Task: estimate the PBE result for PtGe [Pnma] (at the lattice parameters of NiGe).
Answer: density of states N(E) averaged over approximately E_F ± 0.2 eV 0.211 states/eV per atom

Task: estimate the LDA+SOC result for ZrTe2 [P-3m1].
Answer: density of states N(E) averaged over approximately E_F ± 0.2 eV 0.367 states/eV per atom and mean magnitude of the group velocity on the Fermi surface 4.930 10⁵ m/s

Q: What does PBE give for Ba2FeTaO6 [P4/mmm]?
A: The density of states N(E) averaged over approximately E_F ± 0.2 eV is 0.246 states/eV per atom, the spin polarization near E_F is -51.43 % and the highest spin moment of any atom is 3.402 μ_B.

Task: estimate the LDA result for B2NAs [Cm] (at the lattice parameters of B2NP).
Answer: density of states N(E) averaged over approximately E_F ± 0.2 eV 0.144 states/eV per atom

Task: estimate the PBE result for TaNb3C3 [R3m] (+1.5% biaxial strain in (0001), no Poisson relaxation).
Answer: density of states N(E) averaged over approximately E_F ± 0.2 eV 0.364 states/eV per atom, strain energy 10.66 meV atom⁻¹ and average of the two in-plane principal stresses (tension taken as positive) 8.783 GPa

Task: estimate the PBE result for CoRu [Pm-3m] (at the lattice parameters of CoFe).
Answer: density of states N(E) averaged over approximately E_F ± 0.2 eV 1.580 states/eV per atom, mean magnitude of the group velocity on the Fermi surface 3.320 10⁵ m/s, spin polarization near E_F -52.73 %, elastic tensor component C11 258.3 GPa, elastic tensor component C12 417.3 GPa and elastic tensor component C44 225.8 GPa

Task: estimate the LDA (VWN) result for PtCuAl [P3m1].
Answer: density of states N(E) averaged over approximately E_F ± 0.2 eV 0.439 states/eV per atom

Q: What does WC give for CoCuAl [Imma] (at 12 GPa)?
A: The density of states N(E) averaged over approximately E_F ± 0.2 eV is 0.585 states/eV per atom, the spin polarization near E_F is -38.13 % and the highest spin moment of any atom is 0.842 μ_B.

Task: estimate the MS2 result for InLiO [P4/mmm] (at 5 GPa).
Answer: density of states N(E) averaged over approximately E_F ± 0.2 eV 0.139 states/eV per atom

Q: What does WC give for FeB-type TiB (under +4.5% shear between [001] and [010])?
A: The density of states N(E) averaged over approximately E_F ± 0.2 eV is 0.504 states/eV per atom.

Task: estimate the PBEsol result for Tc2Al [I4/mmm] (-2.25% strain along [001], no Poisson relaxation).
Answer: density of states N(E) averaged over approximately E_F ± 0.2 eV 0.526 states/eV per atom, mean magnitude of the group velocity on the Fermi surface 4.519 10⁵ m/s, strain energy 7.376 meV atom⁻¹ and uniaxial stress (+ tensile, − compressive) -7.377 GPa

Task: estimate the PBEsol result for MoTaTe4 [P-6m2] (-2% (0001) biaxial strain).
Answer: density of states N(E) averaged over approximately E_F ± 0.2 eV 0.640 states/eV per atom

Q: What does optB88-vdW give for Pb5C3Ge2 [P3m1]?
A: The density of states N(E) averaged over approximately E_F ± 0.2 eV is 0.268 states/eV per atom.

Q: What does WC give for NbWMo2 [P2/m] (-2% (001) biaxial strain)?
A: The density of states N(E) averaged over approximately E_F ± 0.2 eV is 0.478 states/eV per atom and the mean magnitude of the group velocity on the Fermi surface is 7.260 10⁵ m/s.

Task: estimate the PBE result for Pb4GeSn3 [Cm].
Answer: density of states N(E) averaged over approximately E_F ± 0.2 eV 0.164 states/eV per atom

Task: estimate the PBEsol result for YbMn2Sb2 [P-3m1] (-3% biaxial strain in the (0001) plane, other dimensions held) (remark: doubtful).
Answer: density of states N(E) averaged over approximately E_F ± 0.2 eV 0.415 states/eV per atom

In experiments on NiFe (alloy, Fm-3m), the ordered moment is 2.6 μB (for Fe, neutron diffuse scattering).
Task: estimate the TPSS result for NiFe [P-6m2].
Answer: density of states N(E) averaged over approximately E_F ± 0.2 eV 0.830 states/eV per atom, mean magnitude of the group velocity on the Fermi surface 3.409 10⁵ m/s, spin polarization near E_F -55.14 % and highest spin moment of any atom 2.456 μ_B

Q: What does PBEsol give for NbVC2 [R3m]?
A: The density of states N(E) averaged over approximately E_F ± 0.2 eV is 0.584 states/eV per atom, the mean magnitude of the group velocity on the Fermi surface is 3.223 10⁵ m/s, the ħω_p (directional average) is 4.125 eV, the Drude ħω_p (ab-plane component) is 4.345 eV, the c-axis Drude plasma frequency is 3.643 eV and the product of resistivity and electron mean free path, averaged over directions is 10.90 10⁻¹⁶ Ω m².

Task: estimate the PBEsol+SOC result for monteponite (CdO) (remark: doubtful).
Answer: density of states N(E) averaged over approximately E_F ± 0.2 eV 0.051 states/eV per atom

Task: estimate the PBEsol result for ordered In0.5Ga0.5Te [P4/mmm].
Answer: density of states N(E) averaged over approximately E_F ± 0.2 eV 0.442 states/eV per atom and mean magnitude of the group velocity on the Fermi surface 7.902 10⁵ m/s

Task: estimate the PBE result for TiW2NbC4 [Pmm2] (at 5 GPa).
Answer: density of states N(E) averaged over approximately E_F ± 0.2 eV 0.605 states/eV per atom

Task: estimate the PBE result for GeIn2S2Te2 [I-4m2] (at the lattice parameters of GeBi2S2Te2) (remark: doubtful).
Answer: density of states N(E) averaged over approximately E_F ± 0.2 eV 0.446 states/eV per atom

Q: What does PBE give for wilkmanite (Ni3Se4) [C2/m] (+4.5% (010) biaxial strain)?
A: The density of states N(E) averaged over approximately E_F ± 0.2 eV is 0.660 states/eV per atom, the strain energy is 23.47 meV atom⁻¹ and the average of the two in-plane principal stresses (tension taken as positive) is 4.489 GPa.

Task: estimate the PBE result for Ir2Si [P63/mmc] (at the lattice parameters of Pt2Si).
Answer: density of states N(E) averaged over approximately E_F ± 0.2 eV 0.909 states/eV per atom

Q: What does WC give for AgAl3 [C2/m] (initialized in the P-1 phase)?
A: The density of states N(E) averaged over approximately E_F ± 0.2 eV is 0.365 states/eV per atom.

Task: estimate the PBEsol result for LiOsO3 [R-3c] (+0.75% (0001) biaxial strain).
Answer: density of states N(E) averaged over approximately E_F ± 0.2 eV 0.540 states/eV per atom, strain energy 0.990 meV atom⁻¹ and average of the two in-plane principal stresses (tension taken as positive) 2.183 GPa

Task: estimate the WC result for SrGeCO [P3m1] (at the lattice parameters of SrSnCO) (remark: doubtful).
Answer: density of states N(E) averaged over approximately E_F ± 0.2 eV 0.060 states/eV per atom

Task: estimate the r2SCAN result for AuGaS2 [P-3m1].
Answer: density of states N(E) averaged over approximately E_F ± 0.2 eV 0.236 states/eV per atom and mean magnitude of the group velocity on the Fermi surface 3.490 10⁵ m/s

Task: estimate the RPBE result for Pt2Ni2Ga3Al3 [Pm] (+3% (001) biaxial strain).
Answer: density of states N(E) averaged over approximately E_F ± 0.2 eV 0.242 states/eV per atom, strain energy 19.71 meV atom⁻¹ and average of the two in-plane principal stresses (tension taken as positive) 6.350 GPa

Q: What does PBEsol give for BiCoO2S [Pmm2] (remark: not the ground state)?
A: The density of states N(E) averaged over approximately E_F ± 0.2 eV is 0.454 states/eV per atom, the spin polarization near E_F is -39.98 % and the highest spin moment of any atom is 1.762 μ_B.

Q: What does PBE give for CSiGe2 [R3m]?
A: The density of states N(E) averaged over approximately E_F ± 0.2 eV is 0.113 states/eV per atom.

Q: What does r2SCAN+rVV10 give for ordered Ga0.75Al0.25 [I4/mmm] (at 8 GPa)?
A: The density of states N(E) averaged over approximately E_F ± 0.2 eV is 0.381 states/eV per atom and the mean magnitude of the group velocity on the Fermi surface is 15.12 10⁵ m/s.